Within r2SCAN+D3(BJ), LiO2Br in P42/ncm is found to have an atomic volume of 13.8 A^3/atom.
Within PET-OMat-S (machine-learned potential), Ni4Pt2PdFe in P-4m2 is found to have an atomic volume of 12.8 A^3/atom.
montroydite (HgO) in Pnma (-1.6% biaxial strain in the (010) plane) was studied in r2SCAN+D3(BJ), where its atomic volume equals 16.0 A^3/atom. When unstrained HgO (Pnma) is measured, the volume is 16.07 Å³/atom (diffraction).
Within r2SCAN, GaIn6N7 in R3 is found to have an atomic volume of 15.0 A^3/atom.